First-principles data

BaLa2Se3 in P-3m1, no. 164, (10-10) surface plane, 15.0 Å thick by HSE06 => calculated Eg 0.00 eV
CoNi2Sn4 in C2/m, no. 12, (1 1 0) surface plane, 7.6 Å thick by WC => calculated Eg 0.00 eV
Ag8MgSn2 in C2/m, no. 12 by HSE12s => calculated Eg 0.00 eV
I2KTl in R-3m, no. 166 by r2SCAN => calculated Eg 3.46 eV
AlInPSb in P3m1, no. 156, (11-20) surface plane, 4.2 Å thick by HSE06 => calculated Eg 2.28 eV
Mo2NbTe8Ti in Pmm2, no. 25 by HSE06 => calculated Eg 0.00 eV
Pt2SiSr in P6222, no. 180, (11-20) surface plane, 10.3 Å thick by HSE06 => calculated Eg 0.00 eV
AsInSeZn in R3m, no. 160 by r2SCAN => calculated Eg 0.61 eV
AlCoMn2 in P4mm, no. 99, (1 1 0) surface plane, 4.0 Å thick by BEEF-vdW => calculated Eg 0.00 eV
IrCo2Ni, (11-20) film, about 8 Å thick, with Rh for the outermost Co by HSE06 => calculated Eg 0.00 eV
AgAlCu2 in Pmmn, no. 59, (1 0 0) surface plane, 8.6 Å thick by PBEsol+D3(BJ) => calculated Eg 0.00 eV
ClNaO2 in C2/c, no. 15, (1 1 0) surface plane, 12.9 Å thick by TASK => calculated Eg 3.66 eV
SrHg2InSb in C2/m by r2SCAN => calculated Eg 0.00 eV
Br4CaK2 in C2/m, no. 12, (1 0 0) surface plane, 18.3 Å thick by HSE06 => calculated Eg 5.25 eV
GeS2Se2Sn in P21/m, no. 11 by HSE06 => calculated Eg 1.08 eV
GaO4Ta in Pna21, no. 33, (0 1 0) surface plane, 13.9 Å thick by r2SCAN => calculated Eg 3.72 eV; vs experiment: bulk GaO4Ta (P2/c): band gap = 4.61 eV (powder, diffuse reflectance)